First-principles data

TaW3Ag (Cm, No. 8), +2% uniaxial deformation along [001]; DFT-PBEsol; calculated band gap: 0.0 eV
InGa2AlSe4 (P3m1, No. 156), -2% biaxial strain parallel to (0001); DFT (LDA); calculated band gap: 0.9 eV
BaSnF4 (P4/nmm, No. 129), uniaxial ε_[110] = +3%, ε_⊥ = 0; HSE06@PBE; calculated band gap: 4.4 eV
GaAl3As4 (Pm, No. 6), +0.75% [001]/[100] shear strain; TASK; calculated band gap: 2.1 eV [expt.: unstrained Ga0.25Al0.75As (alloy, F-43m): band gap = 2.0 eV (300 K, indirect, Schottky barrier photoresponse)]
Ga4P3As (Amm2); DFT-PBE; calculated band gap: 1.1 eV [expt.: GaP0.75As0.25 (alloy, F-43m): band gap = 2.12 eV (300 K, indirect, single-crystal epitaxial film, optical measurement)]
2H-SiC (P63mc), -1.5% biaxial strain in the (0001) plane; DFT (LDA); calculated band gap: 1.9 eV [expt.: unstrained SiC (2H, P63mc): band gap = 3.2 eV]
Mg2TiSiO6 (R3, No. 146), +1% uniaxial deformation along [0001]; PBE0; calculated band gap: 5.9 eV
Sc4GaN5 (I4/mmm), on the lattice of Sc4InN5; HSE06+D3(BJ)-ATM; calculated band gap: 1.3 eV
GeSi3C3Sn (Pm, No. 6); DFT (LDA); calculated band gap: 0.0 eV
cubic Sr2ZnMoO6, -2% biaxial strain parallel to (110); HSE06@PBE; calculated band gap: 4.0 eV [expt.: unstrained Sr2ZnMoO6 (I4/m): band gap = 2.7 eV (powder, diffuse reflectance)]
cubic PbHfO3 (Pm-3m); HSEsol; calculated band gap: 3.5 eV [expt.: PbHfO3 (perovskite, Pbam): band gap = 3.4 eV (optical measurement)]
LiAgTa2O6 (R32, No. 155), +1.5% biaxial strain parallel to (0001); HSE06@PBE; calculated band gap: 4.0 eV
tetragonal TlS (I4/mcm, No. 140), at 2 GPa; HSEsol; calculated band gap: 0.9 eV [expt.: TlS (I4/mcm) at ambient pressure: band gap = 0.9 eV]
GeSi5 (Imm2, No. 44); HSE06@PBE; calculated band gap: 1.1 eV
Al4AsSb3 (Cm), +1.5% biaxial strain in the (010) plane; DFT-PBEsol; calculated band gap: 0.6 eV
SrPbZrHfO6 (I-4, No. 82), with the lattice vectors of SrPbZrTiO6; DFT-PBE; calculated band gap: 3.5 eV
KLaSn2O6 (P4/mmm, No. 123), +3% uniaxial deformation along [001]; TASK; calculated band gap: 2.7 eV
Y2In3AlN6 (Cm, No. 8); HSE03; calculated band gap: 1.2 eV
HfSnS4 (Pc, No. 7); DFT-HSE06; calculated band gap: 0.9 eV
α-cristobalite SiO2 (P41212), -0.75% biaxial strain in the (001) plane; DFT-PBE; calculated band gap: 6.0 eV [expt.: unstrained SiO2 (phase not stated): band gap = 9.0 eV (indirect)]
rutile HfO2 (P42/mnm, No. 136); DFT-r2SCAN; calculated band gap: 4.5 eV [expt.: HfO2 (phase not stated): band gap = 5.65 eV (indirect)]
cubic perovskite AlBiO3, at 2.5 GPa; DFT-PBE; calculated band gap: 1.6 eV
HfTiV2O8 (Cm, No. 8); DFT-r2SCAN; calculated band gap: 0.7 eV
Cd2SeTe (P-4m2); GW (G0W0@PBE); calculated band gap: 1.1 eV
Li3AsO4 (Pmn21, No. 31); HSEsol; calculated band gap: 6.0 eV
NaAgO (I4/mmm, No. 139), I-4m2 starting geometry; PBE0@PBE; calculated band gap: 3.1 eV
NbWSe3Te (P3m1, No. 156), +1% uniaxial deformation along [1-100]; rev-vdW-DF2; calculated band gap: 0.0 eV
ScGaN2 (P3m1, No. 156), with the lattice vectors of ScAlN2; GW (G0W0@PBE); calculated band gap: 3.0 eV
cubic Ba2BiTaO6, -1.5% uniaxial deformation along [001]; LAK; calculated band gap: 3.3 eV [expt.: Ba2BiTaO6 (R-3): band gap = 3.2 eV (film, 40 nm, optical absorption)]
Hf3S4Se2 (P3m1, No. 156); GW (G0W0@PBE); calculated band gap: 1.2 eV
Ca3PbF8 (P4/mmm, No. 123), +1.8% [110]/[001] shear strain; HSE06@PBE; calculated band gap: 6.0 eV
RuGe (Pm-3m, No. 221); HSEsol; calculated band gap: 0.0 eV [expt.: RuGe (B20 cubic, P213): band gap = 0.15 eV (ceramic, electrical resistivity)]